cubic Ni₄Ru₃FeNb₄Mg₄ [P-43m, #215] was studied in SG4, where its calculated energy band gap equals 0.00 eV.
Within HSE06+D3(BJ), monoclinic RuO₄ [C2/c, #15] (-3% equibiaxial strain in (100), other strain components zero) is found to have a calculated energy band gap of 3.38 eV.
Measurements on CrSiTe3 (R-3) find a band gap of 0.4 eV (layered rhombohedral R-3, single crystal, 300 K, UV-visible absorption). Within PBE0, rhombohedral CrSiTe₃ [R-3, #148] is found to have a calculated energy band gap of 1.51 eV.
Within HSE06 hybrid DFT, tetragonal Sn₄Fe [P4/mcc, #124] (+1.5% equibiaxial strain in (001), other strain components zero) is found to have a calculated energy band gap of 0.00 eV.
tetragonal WAs [I4₁md, #109] was studied in HISS+SOC, where its calculated energy band gap equals 0.00 eV.
Within r²SCAN+SOC, hexagonal NiSrO₃ [P6₃/mmc, #194] (+2.4% biaxial strain parallel to (11-20)) is found to have a calculated energy band gap of 1.63 eV.
orthorhombic GaIrLaSi [Cmcm, #63] was studied in DFT-LDA, where its calculated energy band gap equals 0.00 eV.
C18H24N2O4 [P-1] (at 2 GPa) was studied in HSE06+D3, where its calculated energy band gap equals 1.60 eV.
Within DFT-LDA, tetragonal In₂CuV [P4/mmm, #123] is found to have a calculated energy band gap of 0.00 eV.
Within DFT (PBEsol), cubic ZnFeMnV [F-43m, #216] (remark: doubtful) is found to have a calculated energy band gap of 0.00 eV.
Within HSE06 hybrid DFT, monoclinic GaPdBa [P2₁/c, #14] (using the CaPdGa cell parameters) is found to have a calculated energy band gap of 0.00 eV.
Within MN12-SX, Pt3Al [Pm-3m] (-0.8% biaxial strain in the (110) plane) is found to have a calculated energy band gap of 0.00 eV.
cubic CdLa₃O [Pm-3m, #221] was studied in HSE06 hybrid DFT, where its calculated energy band gap equals 0.00 eV.
Within PBE0, ScOI [Pmmn] is found to have a calculated energy band gap of 3.85 eV.
Experiment gives Ti2AlC (MAX phase, P63/mmc) a band gap of 0 eV (a metal, no gap). orthorhombic Ti₂AlC [Cmmm, #65] was studied in WC, where its calculated energy band gap equals 0.00 eV.
rhombohedral GeBi₆Te₁₀ [R-3m, #166] was studied in HSE06+D3(BJ), where its calculated energy band gap equals 0.95 eV.